First-principles data

Calculations on SrVSbO6 (P-1) (P-1 order with 67% unlike pairs) with HSE06 yield an onset of the high-absorption region (α ≥ 10/μm) of 3.940 eV, a reflectivity R(λ = 589 nm) of 12.35 %, an optical constant n at 589 nm of 2.083, an extinction coefficient k at 589 nm of 0.000, an optical constant n at 193 nm of 2.045 and an extinction coefficient k at 193 nm of 0.743.
Calculations on Zr2V2Si3 (C2/m) with LDA yield a D(E) averaged from about 0.2 eV below to about 0.2 eV above EF of 0.587 states/eV per atom.
With r2SCAN-L, we obtain for Hf4TeS (P-6m2) (P-6m2 configuration, 0% heteroatomic pairs) a D(E) averaged from about 0.4 eV below to about 0.4 eV above EF of 0.413 states/eV per atom.
Calculations on CaC2 (calcium carbide) (P-1) (starting from P-1 structure 1) with PBEsol+D3 (remark: doubtful: it includes the strain energy of another functional's geometry) yield a formation energy from the elements of 0.1 eV per atom. In the lab, CaC2 (C11, I4/mmm) shows a formation enthalpy of -59.8 kJ/mol (298 K).
Calculations on MgMnNi2N (P4/mmm) with MACE-MPA-0 (machine-learned potential) yield a Hill shear modulus of 62.26 GPa, a Young's modulus E in the Hill approximation of 162.5 GPa, a single-crystal elastic constant C11 of 243.1 GPa, a single-crystal elastic constant C12 of 88.56 GPa, a single-crystal elastic constant C13 of 80.70 GPa and a single-crystal elastic constant C33 of 265.4 GPa.
With r2SCAN, we obtain for BaCu3O4 (Cmmm) (+0.75% strain applied along the [001] axis) a cell length a of 5.514 Å, a lattice parameter b of 10.99 Å, a c-axis lattice parameter of 3.974 Å, a mass per unit volume of 5.407 g/cm3, a mean nearest-neighbor separation of 2.034 Å and a shortest Ba–neighbor distance in the first coordination shell of 2.815 Å. In experiments on BaCu3O4 (Cmmm), a = 5.54, b = 10.97, c = 3.94 Å (diffraction, on the paper's own axes).
Calculations on ZrPd2RuSi4 (Pm) with MACE-MPA-0 (machine-learned potential) yield a bulk modulus K of 134 GPa.
With PBEsol, we obtain for CaZn3In (I4mm) ((100) biaxial strain, ε = -2%) a cell volume per atom of 20 Å³/atom.